{"compound": "Cs3PO4", "space_group": "R3m", "method": "PBEsol, of the electrons alone", "optical refractive index": 1.716, "n_max − n_min": 0.012}
{"compound": "tetragonal TaYBa2O6", "method": "r2SCAN", "electronic part of the relative permittivity at the r²SCAN level": 4.26}
{"compound": "TlPO3", "space_group": "P-421c", "method": "r²SCAN+rVV10", "magnetization M [μB per atom]": 0.00}
{"compound": "CuCsO2", "space_group": "Cmcm", "method": "AMSET (r²SCAN's bands fitted to HSE06's, with spin-orbit coupling)", "ratio of POP to total scattering rate for holes in the pristine crystal at room temperature [%]": 98}
{"compound": "β-PtO2", "space_group": "Pnnm", "system": "temperature: 300", "method": "Boltzmann equation in r²SCAN", "average lattice thermal conductivity at room temperature from the Boltzmann transport equation with r2SCAN [W/m-K]": 124.58}
{"compound": "AlHgLaSe4", "space_group": "Ama2", "method": "HSE06", "theoretical minimum direct band gap [eV]": 2.60, "bandgap calculated with spin–orbit coupling (SOC) [eV]": 2.16}
{"compound": "MgTl2Br4", "space_group": "I4/mmm", "method": "r²SCAN+rVV10", "volumetric mass density [g/cm^3]": 5.64, "E_hull (compound itself excluded from the hull) [meV per atom]": 50, "atomization energy per atom [eV/atom]": 3.02}
{"compound": "Sn3Se2S4", "space_group": "C2/m", "method": "r²SCAN+rVV10", "phonon mean free path at 50% cumulative lattice thermal conductivity at room temperature (BTE, r2SCAN) [nm]": 64.7, "isotopically pure average lattice thermal conductivity at room temperature (r2SCAN, BTE) [W/m-K]": 8.03, "Γ_4ph/Γ_total of heat-carrying phonons at room temperature (r2SCAN, BTE) [%]": 5, "lattice thermal conductivity along the most conductive direction at room temperature (dispersion-corrected r2SCAN) [W/m-K]": 11.1}
{"compound": "Pd5Ba", "space_group": "P6/mmm", "method": "r2SCAN", "room-temperature resistivity [μΩ-cm]": 28.0}
{"compound": "RhYH3", "space_group": "Pm-3m", "method": "isotropic Eliashberg theory in PBEsol", "isotropic Eliashberg Tc [K]": 1.9}
{"compound": "LiTi2Rh4In", "space_group": "P4/mmm", "method": "r²SCAN with the coupling to phonons", "γ (r2SCAN) [mJ/(mol K²)]": 3.64}
{"compound": "Pt2PrB2C", "space_group": "I4/mmm", "method": "r²SCAN+rVV10", "ΔHf [eV/atom]": -0.70}
{"compound": "Na3As", "space_group": "Fm-3m", "method": "r²SCAN+rVV10", "atomic volume [Å³/atom]": 21.9, "expt.": "Na3As (P63/mmc): volume 25.17 Å³/atom (diffraction)"}
{"compound": "SnK2As2", "space_group": "Ibam", "method": "r2SCAN", "electronic part of the relative permittivity at the r²SCAN level": 6.06}
{"compound": "PNO5", "space_group": "Pnma", "method": "r²SCAN+rVV10", "theoretical minimum direct band gap [eV]": 1.75}
{"compound": "As2S3", "space_group": "C2", "method": "r²SCAN+rVV10", "volumetric mass density [g/cm^3]": 3.40, "E_hull (compound itself excluded from the hull) [meV per atom]": 9, "atomization energy per atom [eV/atom]": 3.23, "expt.": "As2S3 (orpiment, P21/c): density 3.43 g/cm³ (298 K); As2S3 (phase not stated): cohesive energy 3.32 eV per atom (heats of formation)"}